Calculated properties

Calculations on Sr2ZrTaO6 (No. 225) with r²SCAN yield a ν_VRH of 0.294, a vL (polycrystal) of 6.702 km/s, a transverse elastic wave velocity in the polycrystal of 3.619 km/s and a ΘD (elastic) of 502.9 K.
With r²SCAN, we obtain for FrKNaP (No. 164) (remark: doubtful: two programs disagree under PBEsol) a ν_VRH of 0.198.
Calculations on CoPd3 (No. 65) with GGA-PBEsol yield a ν_VRH of 0.327, a vL (polycrystal) of 5.246 km/s, a transverse elastic wave velocity in the polycrystal of 2.661 km/s and a ΘD (elastic) of 370.6 K.
Calculations on LuIn3 (No. 221) (on the lattice of NpIn3) with r²SCAN yield a ν_VRH of 0.304, a vL (polycrystal) of 3.034 km/s, a transverse elastic wave velocity in the polycrystal of 1.610 km/s and a ΘD (elastic) of 183.7 K. As measured, unstrained LuIn3 (Pm-3m) has a Debye temperature of 151 K (single crystal, Grüneisen-Bloch fit to resistivity).
With BEEF-vdW, we obtain for Cs2NaSbBr6 (No. 225) a ν_VRH of 0.263, a vL (polycrystal) of 2.653 km/s, a transverse elastic wave velocity in the polycrystal of 1.505 km/s and a ΘD (elastic) of 146.5 K.
With WC, we obtain for sylvite (KCl) a ν_VRH of 0.264, a vL (polycrystal) of 3.861 km/s, a transverse elastic wave velocity in the polycrystal of 2.185 km/s and a ΘD (elastic) of 231.0 K. In the lab, KCl (Fm-3m) shows a Poisson's ratio of 0.277 (isotropic average of measured elastic constants), a longitudinal speed of sound of 3.945 km/s (rock salt, 295 K, Hill average from single-crystal elastic constants, ultrasonic pulse), a transverse speed of sound of 2.18 km/s (sylvite, isotropic polycrystalline average) and a Debye temperature of 230 K (sylvite).
Calculations on CS2 (No. 136) with rVV10 (remark: doubtful: two programs disagree under rVV10) yield a ν_VRH of 0.390.
With AM05, we obtain for YGaH6 (No. 225) a ν_VRH of 0.301, a vL (polycrystal) of 5.463 km/s, a transverse elastic wave velocity in the polycrystal of 2.914 km/s and a ΘD (elastic) of 397.8 K.
With GGA-PBEsol, we obtain for HfNi4Au (No. 216) a ν_VRH of 0.298, a vL (polycrystal) of 5.124 km/s, a transverse elastic wave velocity in the polycrystal of 2.748 km/s and a ΘD (elastic) of 392.0 K.
Calculations on Mg4La4Zn3CdIn4 (P-43m) with GGA-PBEsol yield a ν_VRH of 0.339, a vL (polycrystal) of 3.612 km/s, a transverse elastic wave velocity in the polycrystal of 1.785 km/s and a ΘD (elastic) of 206.5 K.
Calculations on vacancy-ordered double perovskite Cs2TeI6 with GGA-PBEsol yield a ν_VRH of 0.282, a vL (polycrystal) of 2.005 km/s, a transverse elastic wave velocity in the polycrystal of 1.104 km/s and a ΘD (elastic) of 104.3 K.
With AM05, we obtain for YGaF6 (No. 225) a ν_VRH of 0.323, a vL (polycrystal) of 6.396 km/s, a transverse elastic wave velocity in the polycrystal of 3.272 km/s and a ΘD (elastic) of 424.7 K.
Calculations on Cu3Au-type HfPt3 with vdW-DF-cx yield a ν_VRH of 0.293, a vL (polycrystal) of 4.570 km/s, a transverse elastic wave velocity in the polycrystal of 2.471 km/s and a ΘD (elastic) of 326.1 K.
Calculations on Mg6WO8 (No. 225) with GGA-PBEsol yield a ν_VRH of 0.222, a vL (polycrystal) of 7.266 km/s, a transverse elastic wave velocity in the polycrystal of 4.346 km/s and a ΘD (elastic) of 660.2 K.
With BEEF-vdW, we obtain for V3NiN (Pm-3m) a ν_VRH of 0.319, a vL (polycrystal) of 7.359 km/s, a transverse elastic wave velocity in the polycrystal of 3.791 km/s and a ΘD (elastic) of 556.6 K.
With GGA-PBEsol, we obtain for Mn2CoZnC (No. 123) a ν_VRH of 0.389, a vL (polycrystal) of 5.923 km/s, a transverse elastic wave velocity in the polycrystal of 2.522 km/s and a ΘD (elastic) of 385.2 K.